Calculated properties

compound; space group; system; functional; computed band gap [eV]; experimental value
WMo3Se8; Pmm2; +0.75% uniaxial strain along [100]; HSE06@PBE; 1.29; -
Cd2SSe; P4/mmm, no. 123; under 2 GPa; DFT (r2SCAN); 0.00; -
HfZrS4; Pmmn; -; PBE0@PBE; 2.52; -
Ga4Sb3As; Pmm2, no. 25; -; RPBE; 0.15; GaAs0.25Sb0.75 (alloy, F-43m): band gap 0.68 eV (polycrystal, 300 K, optical)
FeSi-type ruthenium monosilicide; -; +3% uniaxial strain parallel to [111]; WC; 0.17; unstrained RuSi (P213): band gap 0.31 eV (activated resistivity)
Cs2AgAsI6; Fm-3m; at 2 GPa; DFT (PBE); 0.19; -
BiSbS3; -; atomically thin sheet, both in-plane lattice constants changed by +1.6%; HSE06@PBE; 1.26; -
HgZn7S8; P3m1, no. 156; -; HSE06@PBE; 2.63; -